DFT results

Sm2Ni3Sn [P63/mmc]; PBE; E_f -0.44 eV/atom
VReO4 [Cmcm]; PBE+U; E_f -2.23 eV/atom
MgHfAs2 [I-42d]; PET-OMat-S (machine-learned potential); E_f -0.49 eV/atom
CoMo [Pm-3m]; AM05; E_f 0.29 eV/atom
BiSb3Se6 [R3m]; PBE+D3(BJ); E_f -0.30 eV/atom
defect chalcopyrite HgIn2Te4; PET-OMAD-S (machine-learned potential); E_f -0.26 eV/atom
CsW2C6 [Fd-3m]; PBEsol (remark: doubtful: it includes the strain energy of another functional's geometry); E_f 1.72 eV/atom
tin monoxide [Fm-3m]; rev-vdW-DF2; E_f -1.03 eV/atom; vs measured: SnO (P4/nmm): formation enthalpy -285.8 kJ/mol (298 K, Barin thermochemical tables)